crystal & symmetry & system & method & volume [Å³/atom] & observed \\
\hline
BaYAgSe3 & Cmcm & +1% biaxial strain in the (001) plane & MACE-MPA-0 (machine-learned potential) & 28.0 & unstrained BaYAgSe3 (Cmcm): volume 26.36 Å³/atom (diffraction) \\